fcc Ru, (110) surface, thickness t = 8.0 Å; SevenNet-l3i5 (machine-learned potential); surface energy per unit area 3.0 J/m2
TiWMn4 (F-43m), neutral titanium vacancy, 24 atoms per supercell; r²SCAN; DOS within ~0.4 eV of E_F 1.253 states/eV per atom
Ba2NiB2O6 (C2/m); GGA-PBEsol; average electron effective mass 1.96 m_e
PtCoO2 (R-3m), Mo substituting for Co, 1 in 7; GGA-PBEsol; substitutional energy 0.4 eV
SrN6 (Fddd); HSE; a 6.118 Å; cell length b 11.58 Å; unit-cell edge length c 12.03 Å; crystal density 2.675 g/cc; mean nearest-neighbour distance 1.384 Å; closest atom–atom distance 1.164 Å [observed: a = 6.12, b = 11.546, c = 11.826 Å (single crystal, single-crystal X-ray diffraction, on the paper's own axes), density 2.73 g/cm³]
C15 UIr2, lanthanum-for-uranium substitution, 1 in every 8 substituted; SOGGA; DOS within ~0.4 eV of E_F 1.621 states/eV per atom; spin polarisation of the electronic states near the Fermi level 32.02 %; maximum site-projected spin moment 1.206 μ_B
SrPd (P21/m); r²SCAN; V/N 27 Å³ per atom
Hf4CN3 (P-3m1); MGGAC; DOS within ~0.2 eV of E_F 0.225 states/eV per atom